First-principles data

With HSE12s, we obtain for Mn3HgTe4 (space group No. 1) (under uniaxial strain of +3% in the [010] direction, other dimensions fixed) a theoretical bandgap of 1.82 eV. With DFT-PBEsol, we obtain for anatase hafnium dioxide a relative energy vs. the Pca21 polymorph of 19.60 meV per atom. Calculations on MgHgS2 (space group No. 166) with vdW-DF-C09 yield a formation energy from the elements of -0.90 eV/atom. With MACE-MPA-0 (machine-learned potential), we obtain for LaNiGe3 (space group Fmm2) a mean atomic volume of 19.2 A^3/atom. With AM05, we obtain for In4Al4PAs7 (space group No. 160) a theoretical smallest direct gap of 0.518 eV. Calculations on LaSb2O4I (space group No. 123) with DFT-PBEsol yield an elastic-constant Debye temperature T_D of 306.7 K. With DFT-PBEsol, we obtain for BaCdCO3F2 (space group No. 176) a K_0 of 62 GPa. With HSE06+D3, we obtain for hcp argon (space group No. 194) (at 2 GPa) a relative volume variation of -27.28 %. With DFT (r2SCAN), we obtain for MnPt2Ni9 (space group No. 164) a formation energy from the elements of -0.13 eV/atom. With DFT (LDA), we obtain for TiPt2S2Se4 (space group P3m1) (remark: doubtful: it relaxed to a cell whose proportions differ from the given one's by over 8%) a N(E) within ~0.2 eV of E_F of 0.293 states/eV per atom. With PET-OMat-S (machine-learned potential), we obtain for WPt3In2 (space group No. 123) a lowest zone-centre optic mode frequency (negative when imaginary) of 28.55 cm-1. Calculations on AgCuCdSiS4 (space group I-4) with MACE-MPA-0 (machine-learned potential) yield a C44 of 25.32 GPa, a Poisson's ratio (Hill) of 0.353, a longitudinal sound velocity v_l (polycrystalline) of 4.489 km/s, a speed of sound (shear waves, polycrystal) of 2.140 km/s and an elastic-constant Debye temperature T_D of 259.1 K. With SOGGA11, we obtain for V4Au (space group No. 87) a N(E) within ~0.2 eV of E_F of 1.233 states/eV per atom. With DFT (r2SCAN), we obtain for TiN (space group Pm-3m) a mean atomic volume of 11.6 A^3/atom. In the lab, TiN (Fm-3m) shows a volume of 9.51 Å³/atom (diffraction). Calculations on gallium orthoniobate (GaNbO4) (space group No. 82) with PBEsol+DMFT yield a long-time d-shell moment in the paramagnet (maximum over sites) of 0.045 Bohr magnetons and a maximum instantaneous local moment of a d shell of 1.389 Bohr magnetons. With BLYP, we obtain for Sc4Zn3Mg (space group R-3m) a N(E) within ~0.2 eV of E_F of 1.055 states/eV per atom. Calculations on ScPt2Si2 (space group No. 12) with SOGGA11 yield a formation energy from the elements of -1.01 eV/atom. Calculations on HfPdTe4 (space group No. 164) with OFR2 yield a mean atomic volume of 27.6 A^3/atom. Calculations on Ca2FeAgO6 (space group No. 148) (constrained to the Sr2FeAgO6 lattice) with CHGNet 0.3.0 (machine-learned potential) (remark: without LO-TO splitting) yield a highest optical phonon frequency at Γ of 592 cm-1. With r2SCAN+D3(BJ), we obtain for Ca3NbVO8 (space group No. 8) a mean atomic volume of 13.7 A^3/atom. Calculations on strontium gallium sulfide (SrGa2S4) (space group No. 97) with PET-MAD-S 1.6+D3(BJ) (machine-learned potential) (remark: without LO-TO splitting) yield a highest optical phonon frequency at Γ of 399 cm-1. With DFT-PBEsol, we obtain for Al4SbN3 (space group No. 4) a formation energy from the elements of -0.80 eV/atom. With PET-OMAD-S+D3(BJ) (machine-learned potential), we obtain for rock-salt barium monoxide (space group No. 225) (biaxial ε_∥ = -0.5%, (110) plane) a strain-induced change in total energy of 0.436 meV per atom and a half-trace of the in-plane stress tensor (compression negative) of -0.694 GPa. Calculations on rhombohedral graphite (C) (space group R-3m) (-1% uniaxial strain along [11-20]) with r2SCAN+rVV10 yield a lowest zone-centre optic mode frequency (negative when imaginary) of 881.3 cm-1.